Computed values

Y2GaVO7 (Cm)
functional: SevenNet-l3i5 (machine-learned potential)
remark: without LO-TO splitting
highest Γ-point phonon frequency: 912 cm-1

AuSbSe2 (P4mm, #99)
functional: LDA (VWN)
mean Fermi velocity ⟨vF⟩: 9.347 10⁵ m/s

intermetallic Au4CoIn2Sn (Pmm2, #25)
functional: PBEsol
E_form: 0.03 eV per atom

Mo2Si3C5 (P3m1)
functional: MACE-MPA-0 (machine-learned potential)
remark: without LO-TO splitting
highest Γ-point phonon frequency: 721 cm-1

intermetallic Fe2RhCo (Cmmm, #65), ε_biax = +0.5% in the (100) plane
functional: PW91
net magnetic moment μ: 2.09 μB/atom

NbCrN2 (Pmm2), +2.4% uniaxial strain along [001]
functional: PBE
electronic density of states near the Fermi level (within about 0.2 eV): 0.485 states/eV per atom
mean Fermi velocity ⟨vF⟩: 2.535 10⁵ m/s
strain energy: 9.304 meV per atom
uniaxial stress σ (positive in tension): 12.53 GPa

Co2Cu (I4/mmm)
functional: PBE
E_form: 0.11 eV per atom

intermetallic MoRhCo2 (P3m1, #156)
functional: PBEsol
E_form: 0.09 eV per atom

HfSi4C5 (Cm, #8)
functional: PET-MAD-S 1.6 (machine-learned potential)
mean atomic volume: 11.3 Å^3/atom

Al6P5As (P3m1, #156)
functional: PBEsol
remark: doubtful: the result may have an error that comes from the set-up or the analysis
conduction-band effective mass: 0.32 m0

Co3NiSi8 (cobalt nickel silicide) (C2/m, #12)
functional: PBEsol
electronic density of states near the Fermi level (within about 0.4 eV): 0.281 states/eV per atom

ordered Ge1.5Si1.5N4 (C2, #5)
functional: PET-OMat-S (machine-learned potential)
G_Hill: 127.4 GPa
VRH-averaged elastic modulus E: 319.3 GPa

Mg3NF3 (Pm-3m, #221)
functional: PBE
mean atomic volume: 10.9 Å^3/atom
experiment: volume 10.71 Å³/atom (diffraction)

ordered Ta0.5Nb0.5C (P-6, #174), -3% equibiaxial strain in (10-10), other strain components zero
functional: PBE
calculated bandgap: 0.00 eV

KRb3Ni2O4 (potassium rubidium nickel oxide) (Amm2, #38), +2.4% equibiaxial strain in (001), other strain components zero
functional: WC
net magnetic moment μ: 0.40 μB/atom

calcium metavanadate (CaV2O6) (C2/m, #12)
functional: HSE06
calculated minimum direct band gap: 4.529 eV

La3AgGeS7 (P63, #173)
functional: r2SCAN
hole effective mass (harmonic mean over directions): 1.103 m0

6H-silicon carbide, ε_biax = +0.8% in the (0001) plane
functional: mBJ
calculated minimum direct band gap: 4.103 eV
experiment: unstrained SiC (3C, F-43m): smallest direct gap 6.0 eV (298 K)

CdZnSeTe (R3m), -2.4% biaxial strain in the (10-10) plane
functional: PBE
unit-cell parameter c: 20.85 Å
mass density: 5.576 g cm⁻³
mean nearest-neighbour (NN) spacing: 2.552 Å
shortest Se–X distance (X in the first shell): 2.452 Å
longest Se–neighbour distance in the first coordination sphere: 2.667 Å
perpendicular strain ε⊥ along the (10-10) normal: 2.150 %

Cu3Au-type NbIr3
functional: r2SCAN+rVV10
K0: 346 GPa

intermetallic AgCu4Al5 (C2/m, #12), +3.6% [010] uniaxial strain
functional: PET-OMat-S (machine-learned potential)
strain energy: 7.554 meV per atom
uniaxial stress σ (positive in tension): 4.514 GPa

intermetallic Mg2HgIn2Ga (Pm, #6)
functional: PBEsol
mean atomic volume: 21.8 Å^3/atom

Ca2NiB2O6 (P21/c)
functional: PBE+U
E_form: -2.87 eV per atom

CaIrO3-type gallium(III) oxide
functional: r2SCAN
calculated bandgap: 2.15 eV
experiment: Ga2O3 (phase not stated): band gap 4.6 eV (probably optical gap)